Calculated properties

LAK run on scrutinyite-type SnO2 finished: theoretical band gap = 2.32 eV; vs experiment: SnO2 (Pbcn): band gap 3.74 eV (film, optical transmission)